tetragonal Hf8Zr2NiSb5 (I422, No. 97) / r2SCAN meta-GGA / density 11.34 g/cm³ / energy above competing phases 37 meV/atom / cohesive energy 5.56 eV/atom / states at Fermi level 0.59 per eV per atom
tetragonal Ta54N (P-4m2, No. 115), non-spin-polarized / r2SCAN meta-GGA / density 16.52 g/cm³ / cohesive energy 7.92 eV/atom / states at Fermi level 1.128 per eV per atom
hexagonal Sc4TlAl (P-6m2, No. 187) / r2SCAN meta-GGA / volume 22 Å³ per atom
orthorhombic LiNiSnO4 (Imma, No. 74) / HSE06 hybrid DFT / energy of formation -1.6 eV per atom
cubic ScMg2Zn (F-43m, No. 216) / r2SCAN meta-GGA / density 3.37 g/cm³ / energy above competing phases 61 meV/atom / cohesive energy 2.37 eV/atom / states at Fermi level 0.42 per eV per atom
tetragonal SrTi2Nb2O6 (P4/mmm, No. 123), (110) facet / r2SCAN meta-GGA / surface energy 1.4 J/m²
orthorhombic FeIr2 (Immm, No. 71), single indium impurity atom / r2SCAN meta-GGA / heat of solution of In 0.15 eV / heat of solution of In at saturation 0.56 eV / change of volume by one atom of In 5.6 Å³
triclinic Hf15WO32 (P1, No. 1) / r2SCAN meta-GGA / energy of formation -3.7 eV per atom
cubic KNbO3 (Pm-3m, No. 221) / r2SCAN meta-GGA / bulk modulus 195 GPa [measured: KNbO3 (Amm2): bulk modulus 142 GPa (high-pressure X-ray diffraction)]
orthorhombic V5Au (Cmmm, No. 65) / r2SCAN meta-GGA / largest atomic moment 1.31 μB / magnetisation 0.00 T / size of the spin polarisation at Fermi level 0.00 %
Ti2WO6 (P42/mnm) / r2SCAN meta-GGA / volume 11 Å³ per atom
cubic YMg16Al12 (I-43m, No. 217) / r2SCAN meta-GGA / bulk modulus 56 GPa
hexagonal Co3H (P63/mmc, No. 194) / r2SCAN, for its lowest face / surface energy 1.37 J/m² / work function 4.78 eV
δ-GaSe / DD-RSH-CAM with spin-orbit coupling / calculated excess of the least direct gap over the band gap by DD-RSH-CAM 0.10 eV
tetragonal YbCu4Ga8 (I4/mmm, No. 139) / r2SCAN meta-GGA / net moment 0.0 μB per atom
trigonal Pd3Au2Bi (P-3m1, No. 164), (11-20) facet / r2SCAN meta-GGA / surface energy 0.9 J/m²